First-principles data

AgCu2SbS4 (I-42m); r2SCAN; ΔV_ZP/V_static 0.61 % of volume; volume V at room temperature 21.08 A^3/atom; theoretical density at a temperature of 300 K 4.78 g/cc; bulk modulus K_0 in the static approximation 70 GPa; K(T = 0 K) 68 GPa; K(T = 300 K) 66 GPa
LaFeGe3 (I4mm); r2SCAN; ΔV_ZP/V_static 0.46 % of volume; volume V at room temperature 19.49 A^3/atom; theoretical density at a temperature of 300 K 7.03 g/cc; bulk modulus K_0 in the static approximation 83 GPa; K(T = 0 K) 81 GPa; K(T = 300 K) 78 GPa; vs experiment: volume = 19.01 Å³/atom (295 K, diffraction)
beta-Mn3Al9Si; r2SCAN; ΔV_ZP/V_static 0.75 % of volume; volume V at room temperature 14.47 A^3/atom; theoretical density at a temperature of 300 K 3.85 g/cc; bulk modulus K_0 in the static approximation 118 GPa; K(T = 0 K) 114 GPa; K(T = 300 K) 112 GPa
Ta6Ni16Si7 (Fm-3m); r2SCAN; ΔV_ZP/V_static 0.45 % of volume; volume V at room temperature 12.03 A^3/atom; theoretical density at a temperature of 300 K 10.57 g/cc; bulk modulus K_0 in the static approximation 248 GPa; K(T = 0 K) 244 GPa; K(T = 300 K) 239 GPa